Computed values

crystal & symmetry & case & expt. & theory & remark & V/N [Å3/atom] \\
\hline
Zn2GaNO2 & Cmc21 & - & - & PET-OMat-S (machine-learned potential) & - & 12.2 \\
NbPt$_{2}$ & P6/mmm & P = 12 GPa & NbPt2 (Immm) at ambient pressure: volume = 15.60 Å³/atom (diffraction) & PET-OMAD-S (machine-learned potential) & - & 15.1 \\
TaSi & Pnma & uniaxially strained by -1% along [001] & - & OFR2 & - & 15.0 \\
Ni$_{5}$BiTe$_{2}$ & I4/mmm & - & - & rVV10 & - & 18.5 \\
Au4AgSn3 & Pmm2 & -1% uniaxial strain along [001] & - & optB88-vdW & doubtful: it relaxed to a cell whose proportions differ from the given one's by over 8% & 23.3 \\
spinel CdIn2O4 & Fd-3m & -2.4% biaxial strain in the (111) plane & unstrained CdIn2O4 (Fd-3m): volume = 13.75 Å³/atom (diffraction) & r2SCAN & - & 13.5 \\
hexagonal BaBr2 & P-62m & +3% uniaxial strain along [1-100] & unstrained BaBr2 (Pnma): volume = 33.90 Å³/atom (diffraction) & PET-OMat-S+D3(BJ) (machine-learned potential) & - & 34.2 \\
BaZn & Pm-3m & - & - & HSE06 & - & 35.3 \\
SnSbO2I & I4mm & - & - & HSE06 & - & 20.9 \\
InGaZnO$_{4}$ & Imma & - & - & r2SCAN+D4 & - & 11.4 \\
LaAuSn & F-43m & - & - & PET-OMAD-S (machine-learned potential) & - & 27.4 \\
BaMg$_{2}$Zn$_{2}$ & C2/m & - & - & BEEF-vdW & - & 27.7 \\
Nb$_{3}$VNi$_{4}$ & I4mm & - & - & r2SCAN & - & 13.8 \\
monoclinic Cs$_{2}$F$_{4}$InRb & P2/m & - & - & HSE12s & - & 24.7 \\
CaBi$_{2}$O$_{4}$ & C2/m & - & - & SevenNet-0 (machine-learned potential) & - & 18.0 \\
MgHf$_{2}$Sn & P4/mmm & - & - & r2SCAN & - & 21.1 \\
TaCuAl & Imma & - & - & MACE-MPA-0 (machine-learned potential) & - & 14.4 \\
Pb$_{5}$CdSe$_{3}$Te$_{3}$ & P3m1 & - & - & PBEsol & - & 29.7 \\
Cu$_{2}$PS$_{4}$ & I-42m & (001) plane strained biaxially by -1.2% & - & PBEsol & - & 18.4 \\
ZrTiSi & I4/mmm & (001) plane strained biaxially by +2.4% & - & HSE06 & - & 18.0 \\
TiCo$_{2}$Al$_{2}$ & I4/mmm & P = 2 GPa & - & MACE-MPA-0 (machine-learned potential) & doubtful: it relaxed to a cell whose proportions differ from the given one's by over 8% & 13.3 \\
BaCdF$_{4}$ & Cmc2$_{1}$ & - & - & PET-MAD-S 1.6 (machine-learned potential) & - & 17.0 \\
Na2CuAsS4 & I-42m & - & - & PET-OMat-S (machine-learned potential) & - & 23.4 \\
LiBa$_{4}$AgC$_{2}$O$_{10}$ & I-42m & - & - & HSE06 & - & 14.6 \\